First-principles data

ordered PbHf₀.₅Ti₀.₅O₃ (Pmm2), +1.6% biaxial strain in the (001) plane
functional: PBEsol
unit cell dimension a: 4.083 Å
lattice parameter b: 8.063 Å
length of lattice vector c: 4.127 Å
mass per unit volume: 9.005 g/cc
mean distance to the closest neighbouring atom: 2.049 Å
min. Hf–1NN distance: 1.985 Å

Co1 Ni1 O2 (R-3m), -1.2% biaxial strain in the (0001) plane
functional: SevenNet-l3i5 (machine-learned potential)
remark: doubtful: it relaxed to a cell whose proportions differ from the given one's by over 8%
energy relative to the unstrained structure: 2.388 meV per atom
mean in-plane stress (negative in compression): -3.231 GPa

Li1 O4 V2 (Fd-3m), +1.5% biaxial strain in the (001) plane
functional: PBEsol
net magnetization: 0.4 μB per atom

Ge1 Ru1 (P6₃/mmc)
functional: PET-OMat-S (machine-learned potential)
formation energy: 0.3 eV/atom

Ba3 N2 O12 Si6 (P-3), -2% uniaxial strain along [1-100]
functional: r²SCAN
m_e*: 0.51 m0

Co3 Ge1 Si2 Ti3 (P-6)
functional: BLYP
net magnetization: 0.0 μB per atom

γ-Ni, no spin
functional: PBEsol
unit cell dimension a: 3.456 Å
mass per unit volume: 9.444 g/cc
mean distance to the closest neighbouring atom: 2.444 Å
experiment: Ni (Fm-3m): density = 8.9 g/cm³ (fibre); Ni (cubic, Fm-3m): a = 3.52 Å (300 K)

KScTi2O6 (P4/mmm)
functional: r²SCAN
formation energy: -3.1 eV/atom

ordered PbS₀.₅Se₀.₅ (R-3m), +1.5% biaxial strain in the (0001) plane
functional: r²SCAN
cell volume per atom: 28 Å^3/atom

CoPdSbAs (Pmm2), +2.4% biaxial strain in the (001) plane
functional: PBEsol
mean in-plane stress (negative in compression): 3.777 GPa

Hf5 N8 Si1 (I-4)
functional: mBJ
direction-averaged hole mass m_h (harmonic mean): 6.364 m0

YMn3Nb3Ge6 (P6mm)
functional: PBEsol
net magnetization: 0.5 μB per atom

ordered Mg₀.₅Hg₀.₅Te₅ (C2/m)
functional: PBE
remark: doubtful: it includes the strain energy of another functional's geometry
formation energy: 0.0 eV/atom

Ni3 Os1 (I4/mmm)
functional: SevenNet-l3i5 (machine-learned potential)
cell volume per atom: 12 Å^3/atom

1T-TiSe₂ (P-3m1), +2% biaxial strain in the (0001) plane, other dimensions held
functional: LDA
remark: without LO-TO splitting
top zone-centre optical mode: 290 cm^-1

YSc2InN4 (I-4m2)
functional: PBEsol
formation energy: -1.4 eV/atom

ilmenite-type MnGeO₃ (R-3), +2.4% biaxial strain in the (0001) plane
functional: PBEsol
ε_⊥ (normal to the (0001) plane): -2.140 %

ordered CsCl₀.₅I₀.₅ (R-3m)
functional: HSE06@PBE
calculated direct gap E_g,dir: 5.169 eV

SrNiMnAs2 (I-4m2)
functional: SevenNet-0 (machine-learned potential)
frequency of the lowest Γ-point optical mode (negative values denote imaginary frequencies): 68.02 cm^-1

C2 F1 V3 (P-4m2), +1.2% biaxial strain in the (001) plane
functional: PBE
ε_⊥ (normal to the (001) plane): -0.877 %

Mg1 O6 Sn1 Zn3 (R3m), +0.5% uniaxial strain along [1-100]
functional: PBE
unit cell dimension a: 3.394 Å
length of lattice vector c: 40.93 Å
mass per unit volume: 5.329 g/cc
mean distance to the closest neighbouring atom: 2.024 Å
min. Zn–1NN distance: 2.010 Å
maximum first-shell bond length around zinc: 2.285 Å

PbSrRu2O6 (Amm2), on the lattice of BaSrRu2O6
functional: PBEsol
mean distance to the closest neighbouring atom: 2.104 Å
⟨d⟩ from the Pb site to its 8 NNs: 2.600 Å

Ge3 Si11 (Imm2), -1.5% uniaxial strain along [100]
functional: SevenNet-0 (machine-learned potential)
energy relative to the unstrained structure: 1.676 meV per atom
σ_uniaxial (tensile > 0): -1.704 GPa

B1 Ga2 Sb3 (P3m1)
functional: PBEsol
D(E) averaged from about 0.2 eV below to about 0.2 eV above E_F: 0.046 states/eV per atom
polycrystalline shear modulus in the Voigt-Reuss-Hill approximation: 37.44 GPa
VRH Young's modulus: 93.81 GPa
C11: 111.9 GPa
C12: 37.40 GPa
C13: 32.77 GPa

Gd3 La1 S6 (P3m1)
functional: HSEsol
max. atomic spin moment m_s: 6.981 μ_B

Cd4 K1 P3 (R-3m), -3% biaxial strain in the (0001) plane
functional: PBEsol
frequency of the lowest Γ-point optical mode (negative values denote imaginary frequencies): 45.41 cm^-1

Pd1 Pt3 Si4 (Pm), -2% biaxial strain in the (010) plane
functional: PBEsol
maximum first-shell bond length around palladium: 2.869 Å
ε_⊥ (normal to the (010) plane): 2.555 %

Zr2S2SeTe (P3m1)
functional: LDA
D(E) averaged from about 0.2 eV below to about 0.2 eV above E_F: 0.575 states/eV per atom

Hf1 S2 (P2₁/c)
functional: PBE
mass per unit volume: 6.599 g/cc
mean distance to the closest neighbouring atom: 2.534 Å
unit cell dimension a: 6.119 Å
lattice parameter b: 6.351 Å
length of lattice vector c: 6.372 Å
lattice angle β of the conventional cell: 99.59 degrees
experiment: Hf1 S2 (P-3m1): density = 6.03 g/cm³

K1 Li1 Te1 (P4/nmm), +1% biaxial strain in the (001) plane
functional: PBE
cell volume per atom: 31 Å^3/atom
experiment: unstrained K1 Li1 Te1 (P4/nmm): volume = 30.12 Å³/atom (diffraction)

Cd1 N2 Ti1 (R-3m), +0.8% biaxial strain in the (0001) plane
functional: PBEsol
ε_⊥ (normal to the (0001) plane): -0.592 %

ordered Mg₀.₅Zn₀.₅O (Pmc2₁), +2% uniaxial strain along [100]
functional: PET-MAD-S 1.6 (machine-learned potential)
cell volume per atom: 12 Å^3/atom